First-principles data

When Ge₃SeSnTe₃ [Cm, #8] is calculated with DFT (r2SCAN), the unit-cell parameter a is 14.21 Å, the lattice constant b is 4.197 Å and the cell parameter along the c axis is 7.864 Å. We ran hybrid DFT (HSE06) on a (100) film of NiRh₄Zn (about 13 Å thick, orientation given in the ordered crystal's axes, with platinum in place of the outermost nickel) and found that its work function Φ is 5.00 eV. When Al₃Co₃GaIr [Pmmm, #47] is calculated with PET-OMat-S (machine-learned potential), the polycrystalline shear wave velocity is 3.202 km s⁻¹ and the Debye temperature ΘD from the average sound velocity is 460.7 K. We ran DFT (LDA) on the (11-20) surface of Ca₄Mg₃ [R-3, #148] (film thickness 14.9 Å) and found that its N(E) within ~0.2 eV of EF is 1.049 states/eV per atom. We ran hybrid DFT (HSE06) on a (11-20) film of SrPtAs (about 11 Å thick (on the ordered crystal's own axes), with Na for the outermost Sr) and found that its calculated Eg is 0.00 eV. We ran hybrid DFT (HSE06) on the (111) surface of cubic cesium hafnium bromide (film thickness 18.7 Å) and found that its calculated Eg (direct) is 4.577 eV. We ran HISS on a neutral vacant Si site (site 2 of 4) in CGe₅Si₄ [Imm2, #44] (50 atoms/cell) (remark: doubtful: the average over energy may be far from the value at the Fermi level itself, and can even change the other way) and found that its N(E) within ~0.4 eV of EF is 0.027 states/eV per atom. We ran DFT (r2SCAN) on neutral H in an interstitial position in Au₈In [C2/m, #12] (27 atoms/cell) and found that its N(E) within ~0.4 eV of EF is 0.271 states/eV per atom. When a neutral vacant Al site (4-fold site) in Al₃Au₄GeSr₂ [P-4m2, #115] (40 atoms/cell) is calculated with AM05, the N(E) within ~0.4 eV of EF is 0.416 states/eV per atom. We ran DFT-PBEsol on a neutral vacant Zn site (site 1 of 3) in ordered Cd₀.₂₅Zn₀.₇₅Te [P1, #1] (pure-element reservoirs, 32-atom supercell) and found that its ΔEf is 2.26 eV. We ran hybrid DFT (HSE06) on the (11-20) surface of delafossite CuO₂Sc [R-3m, #166] (film thickness 6.4 Å) and found that its CBM depth below vacuum is 1.53 eV. When a C-for-N substitution (site 3 of 8) in Hf₃N₈V₃Zr₂ [R3m, #160] (12.5% C substitution) is calculated with GAM (remark: doubtful: the cell's symmetry or starting geometry may have kept it from a lower structure), the N(E) within ~0.4 eV of EF is 0.580 states/eV per atom. We ran DFT-PBEsol on a Ni-for-Cu substitution in Cu₄LaSc [Cmmm, #65] (1 out of 16) and found that its N(E) within ~0.4 eV of EF is 0.673 states/eV per atom. We ran r2SCAN+SOC on a vanadium-for-Nb substitution in N₂NbY [P6₃/mmc, #194] (1 out of 8) (remark: doubtful: the average over energy may be far from the value at the Fermi level itself, and can even change the other way) and found that its N(E) within ~0.4 eV of EF is 0.039 states/eV per atom. When a Pb-for-Hf substitution in hafnon (hafnium silicate) (1 out of 6) is calculated with DFT (r2SCAN), the unit-cell parameter a is 6.581 Å, the cell parameter along the c axis is 6.001 Å, the average nearest-neighbor distance at the 8-coordinate dopant site is 2.251 Å and the relative variation of the volume per atom is 1.384 %. When the (001) surface of GeMgSr [Pnma, #62] (film thickness 12.7 Å) is calculated with HISS, the calculated Eg is 0.35 eV. We ran DFT (LDA) on ordered GaSe₀.₇₅S₀.₂₅ [Pmc2₁, #26] (remark: doubtful: it includes the strain energy of another functional's geometry) and found that its formation energy from the elements is -0.58 eV per atom. When the neutral Sr self-interstitial in Bi₅Sr₈Zn [I-4, #82] (28 atoms/cell) is calculated with DFT (r2SCAN), the largest displacement of a host atom is 3.869 Å. We ran DFT-PBEsol on the (001) surface of AgInSr₃ [Cmcm, #63] (film thickness 8.5 Å) and found that its surface energy γ is 0.54 J/m^2. Measurements on CeCoGeH (P4/nmm) find a volume of 15.78 Å³/atom (diffraction). When CeCoGeH [P4/nmm, #129] is calculated with DFT-PBEsol, the volume is 14.1 Å^3/atom. We ran DFT-PBEsol on In substituting for Al in Mo3Al2C [P4132] (1 in 8) and found that its N(E) within ~0.4 eV of EF is 0.656 states/eV per atom. When Au₄Ti [I4/m, #87] is calculated with DFT (r2SCAN) (remark: doubtful: the average over energy may be far from the value at the Fermi level itself, and can even change the other way), the N(E) within ~0.4 eV of EF is 0.718 states/eV per atom. When BaLa2O4 [Fd-3m] is calculated with DFT-PBEsol, the unit-cell parameter a is 10.40 Å. When Al₃BNP₃ [Cm, #8] is calculated with hybrid DFT (HSE06), the unit-cell parameter a is 11.67 Å, the lattice constant b is 3.495 Å, the cell parameter along the c axis is 6.163 Å, the theoretical density is 2.657 g cm⁻³, the average nearest-neighbor distance is 1.980 Å and the lattice angle β of the conventional cell is 98.95 degrees.